Calculations on Hf₂NiCu₃AlGa (space group #156) (2 + 2 superlattice) with DFT-r2SCAN yield a ρ of 9.955 g cm⁻³, an average nearest-neighbor distance of 2.515 Å, a unit-cell edge length a of 4.139 Å, a unit cell dimension c of 15.81 Å, a mean nearest-neighbour (NN) distance of aluminum for a coordination number of 6 of 2.486 Å and a mean nearest-neighbour (NN) distance of gallium for a coordination number of 6 of 2.491 Å.

With DFT-PBEsol, we obtain for MgSiAsP (space group #81) (2 + 2 superlattice) an elastic Debye temperature θD of 367.8 K.

With PET-OMAD-S (machine-learned potential), we obtain for NbVRe2B4 (space group Amm2) a bulk modulus of 287 GPa.

Calculations on ZrScCu4Ag6 (space group Pmn21) (2 + 2 superlattice) with MACE-MPA-0 (machine-learned potential) yield a bulk modulus of 105 GPa.

Calculations on ordered Cs₀.₅Rb₀.₅AgCdSe₂ (space group #115) (2 + 2 superlattice) with DFT-PBEsol yield a me* of 0.13 m_e.

Calculations on Lu (space group P63/mmc) with r2SCAN+SOC yield a cell volume per atom of 28.8 Å³/atom. When it is measured, the volume is 29.69 Å³/atom (diffraction).

Calculations on ordered In₂Se₀.₅S₀.₅ (space group #38) with HSE12s yield a calculated VBM–CBM gap of 0.00 eV.

Calculations on AgCu₂InBi₂ (space group #115) with DFT-PBEsol yield a near-Fermi-level density of states (DOS, window half-width ≈ 0.4 eV) of 0.364 states/eV per atom.

With DFT-r2SCAN, we obtain for Fe₂CoNi₂Ir₇ (space group #35) (2 + 2 superlattice) (remark: doubtful) a cell volume per atom of 13.1 Å³/atom.

With DFT-PBEsol, we obtain for ZrNb2N (space group P4/nmm) a cell volume per atom of 15.0 Å³/atom.

With DFT (LDA), we obtain for bct Sn (space group #139) a calculated VBM–CBM gap of 0.00 eV. As measured, Sn (α) has a band gap of 0.0 eV (300 K, direct).

Calculations on ordered Hf₂AuAl₀.₅In₀.₅ (space group #123) (1 + 1 superlattice) with rVV10 yield a near-Fermi-level density of states (DOS, window half-width ≈ 0.4 eV) of 0.839 states/eV per atom.

With DFT-PBEsol, we obtain for Ti4InPb (space group Amm2) (1 + 1 superlattice) (remark: doubtful: it relaxed to a cell whose proportions differ from the given one's by over 8%) a heat of formation of -0.15 eV/atom.

Calculations on Ba2PtCuBiSb (space group P-6m2) (1 + 1 superlattice) with rSCAN yield a near-Fermi-level density of states (DOS, window half-width ≈ 0.4 eV) of 0.421 states/eV per atom.

With DFT-r2SCAN, we obtain for CsK₂Au₃As₂ (space group #166) a mh* (harmonic average over directions) of 0.540 m_e.

With r2SCAN+D3(BJ), we obtain for GeSeS (space group #115) (2 + 2 superlattice) a me* of 0.19 m_e.

Calculations on SrMg₂Au (space group #63) with DFT-r2SCAN yield a cell volume per atom of 26.2 Å³/atom.

With DFT-r2SCAN, we obtain for Ni₃HgGa₂ (space group #123) a ρ of 10.93 g cm⁻³, an average nearest-neighbor distance of 2.506 Å, a unit-cell edge length a of 2.918 Å, a unit cell dimension c of 9.213 Å and a mean nearest-neighbour (NN) distance of gallium for a coordination number of 8 of 2.470 Å.

Calculations on TiCo (space group #221) with DFT-r2SCAN yield a net spin moment of 0.44 μ_B/atom.

Calculations on LaLuV₂O₈ (space group #119) (1 + 1 superlattice) with DFT-r2SCAN yield a me* of 1.23 m_e.

Calculations on Nb₄FeCu (space group #127) (2 + 2 superlattice) with DFT-r2SCAN yield a cell volume per atom of 15.7 Å³/atom.

Calculations on A15 Ti₃Pt with TPSS (remark: doubtful: it includes the strain energy of another functional's geometry) yield a heat of formation of -0.64 eV/atom.

Calculations on CrFeIr2 (space group P2/m) (2 + 2 superlattice) with SevenNet-0 (machine-learned potential) yield a cell volume per atom of 13.0 Å³/atom.

With DFT-r2SCAN, we obtain for A15 V₃Ga a net spin moment of 0.42 μ_B/atom.

With DFT-r2SCAN, we obtain for Ti6ZnSn (space group P4/mmm) (1 + 1 superlattice) a near-Fermi-level density of states (DOS, window half-width ≈ 0.4 eV) of 1.196 states/eV per atom.

Calculations on RuInSn (space group #127) (1 + 1 superlattice) with DFT-PBEsol yield a near-Fermi-level density of states (DOS, window half-width ≈ 0.4 eV) of 0.582 states/eV per atom.

Calculations on In2N (space group P63mc) with mTASK yield a near-Fermi-level density of states (DOS, window half-width ≈ 0.4 eV) of 0.200 states/eV per atom.

Calculations on PbSeS (space group #18) (2 + 2 superlattice) with GW (G₀W₀@HSE06) yield a median ħω of optical transitions of 4.369 eV.

With DFT-HSE06, we obtain for TiCo₂P₂ (space group #164) (remark: doubtful: the average over energy may be far from the value at the Fermi level itself, and can even change the other way) a near-Fermi-level density of states (DOS, window half-width ≈ 0.4 eV) of 0.401 states/eV per atom.

Calculations on FeIr₃ (space group #221) with RPA@PBEsol (remark: not the ground state; doubtful: it includes the strain energy of another functional's geometry) yield a heat of formation of 0.00 eV/atom.

Calculations on Sr₂LiCuP₂ (space group #25) (1 + 1 superlattice) with rMS-RPBEl yield a cell volume per atom of 22.2 Å³/atom.

With RPA@r2SCAN, we obtain for CuAgAl2O4 (space group R-3m) (1 + 1 superlattice) a heat of formation of -2.29 eV/atom.